We ran LDA on SrBa (space group Pm-3m) and found that its average DOS within approximately ±0.2 eV of the Fermi level is 1.259 states/eV per atom, its avg. Fermi velocity v<sub>F</sub> is 3.020 10⁵ m/s, its direction-averaged Drude plasma frequency is 2.967 eV and its ρ × λ (directional average) is 26.94 10⁻¹⁶ Ω m². When TiWSi (space group P4/nmm) is calculated with MVS, the average DOS within approximately ±0.2 eV of the Fermi level is 0.627 states/eV per atom. When L12 Mn3Ge (space group Pm-3m) (+2% biaxial strain in the (001) plane) is calculated with mBEEF (remark: doubtful: the cell isn't fully relaxed), the average DOS within approximately ±0.2 eV of the Fermi level is 0.633 states/eV per atom, the avg. Fermi velocity v<sub>F</sub> is 1.935 10⁵ m/s, the degree of spin polarisation around E<sub>F</sub> is -67.99 %, the largest local spin magnetic moment μ<sub>spin</sub> is 2.742 μ_B, the elastic strain energy is -2.762 meV/atom and the mean in-plane stress σ<sub>∥</sub> (positive = tensile) is 0.872 GPa. In experiments on unstrained Mn3Ge (Pm-3m), the ordered moment is 0.87 μB (powder, for Mn, saturation magnetisation per Mn). When GeSi<sub>2</sub>C<sub>2</sub>Sn (space group P3m1, No. 156) (+5.4% shear, axes [1-100] and [11-20]) is calculated with HSE12s, the average DOS within approximately ±0.2 eV of the Fermi level is 0.098 states/eV per atom. We ran r²SCAN on Y2AsTe (space group R-3m) and found that its average DOS within approximately ±0.2 eV of the Fermi level is 0.372 states/eV per atom and its avg. Fermi velocity v<sub>F</sub> is 6.178 10⁵ m/s. When intermetallic CaMg<sub>2</sub>Ag<sub>2</sub> (space group I4/mmm, No. 139) is calculated with LDA, the average DOS within approximately ±0.2 eV of the Fermi level is 0.499 states/eV per atom. When intermetallic YbPdCu<sub>4</sub> (space group F-43m, No. 216) is calculated with MS1 (remark: doubtful), the average DOS within approximately ±0.2 eV of the Fermi level is 0.229 states/eV per atom. When Ge<sub>2</sub>SiC (space group Pmm2, No. 25) is calculated with r2SCAN+D3(BJ)-ATM, the average DOS within approximately ±0.2 eV of the Fermi level is 0.202 states/eV per atom and the avg. Fermi velocity v<sub>F</sub> is 9.597 10⁵ m/s. We ran AM05 on BaGa4Al3 (space group P4/mmm) and found that its average DOS within approximately ±0.2 eV of the Fermi level is 0.286 states/eV per atom. When LuO<sub>3</sub> (lutetium oxide) (space group Cmcm, No. 63) ((001) in-plane biaxial strain of +1%) is calculated with TM, the average DOS within approximately ±0.2 eV of the Fermi level is 1.080 states/eV per atom. When TiNbMoSi (titanium niobium molybdenum silicide) (space group P4mm, No. 99) (lattice parameters set to TiNbMoGa values) is calculated with AM05, the average DOS within approximately ±0.2 eV of the Fermi level is 0.725 states/eV per atom and the avg. Fermi velocity v<sub>F</sub> is 3.236 10⁵ m/s. When intermetallic WMoIrRh (space group Pmmm, No. 47) is calculated with HISS, the average DOS within approximately ±0.2 eV of the Fermi level is 0.330 states/eV per atom and the avg. Fermi velocity v<sub>F</sub> is 9.326 10⁵ m/s. When intermetallic CaAlIn<sub>5</sub> (space group P4/mmm, No. 123) is calculated with rSCAN, the average DOS within approximately ±0.2 eV of the Fermi level is 0.339 states/eV per atom. When intermetallic Hf<sub>2</sub>MoAu (space group Fm-3m, No. 225) is calculated with r²SCAN, the average DOS within approximately ±0.2 eV of the Fermi level is 0.749 states/eV per atom, the avg. Fermi velocity v<sub>F</sub> is 4.074 10⁵ m/s, the direction-averaged Drude plasma frequency is 4.970 eV and the ρ × λ (directional average) is 9.555 10⁻¹⁶ Ω m². When Ga3AsBi2 (space group P3m1) (on the lattice of Ga3AsSb2) is calculated with r²SCAN, the average DOS within approximately ±0.2 eV of the Fermi level is 0.062 states/eV per atom. When scandium digermanide (ScGe<sub>2</sub>) (space group Cmcm, No. 63) ((001) in-plane biaxial strain of -1%) is calculated with mBEEF, the average DOS within approximately ±0.2 eV of the Fermi level is 0.364 states/eV per atom, the elastic strain energy is 7.634 meV/atom and the mean in-plane stress σ<sub>∥</sub> (positive = tensile) is -1.716 GPa.